{"formula": "Fe₇Co", "sg": "C2/m", "case": "+1.5% uniaxial strain along [001]", "xc": "PBE", "magnetic moment [μB/atom]": 2.32}
{"formula": "Nb₃TiS₈", "sg": "C2/m", "xc": "PBE", "density [g/cm³]": 3.972, "mean distance to the nearest neighbour [Å]": 2.411, "lattice constant a [Å]": 12.02, "lattice constant b [Å]": 6.718, "lattice constant c [Å]": 6.037, "β of the conventional cell [°]": 90.43}
{"formula": "δ-tungsten mononitride", "sg": "P6̄m2", "case": "-1.6% uniaxial strain along [1-100]", "xc": "LDA", "lowest optical phonon at the zone centre (negative if imaginary) [cm⁻¹]": 494.4}
{"formula": "aluminium antimonide (AlSb)", "xc": "r2SCAN", "volume [Å³/atom]": 29.6, "experiment": "volume = 28.86 Å³/atom (diffraction)"}
{"formula": "Ga₃AlAs₄", "sg": "Amm2", "case": "at 8 GPa", "xc": "PBE", "calculated smallest direct gap [eV]": 1.125, "experiment": "Ga0.75Al0.25As (alloy, F-43m): band gap = 1.81 eV (film, 300 K, direct, reflectivity)"}
{"formula": "PbSnO3", "sg": "Amm2", "case": "+0.75% biaxial strain in the (010) plane", "xc": "PBE", "lattice constant a [Å]": 4.150, "lattice constant b [Å]": 5.822, "lattice constant c [Å]": 5.954, "density [g/cm³]": 8.632, "mean distance to the nearest neighbour [Å]": 2.124, "shortest distance from Pb to its first shell of neighbours [Å]": 2.405, "experiment": "unstrained PbSnO3 (phase not stated): density = 8.1 g/cm³"}
{"formula": "ZrRuSi", "sg": "P6̄2m", "case": "at 12 GPa", "xc": "PBE", "remark": "doubtful", "density of states within about 0.2 eV of the Fermi level [states/eV per atom]": 0.424}
{"formula": "Ga₃AlP₂As₂", "sg": "Amm2", "case": "-2.4% uniaxial strain along [010]", "xc": "PBEsol+D3(BJ)", "remark": "doubtful: it includes the strain energy of another functional's geometry", "energy relative to the unstrained cell [meV/atom]": -1.673}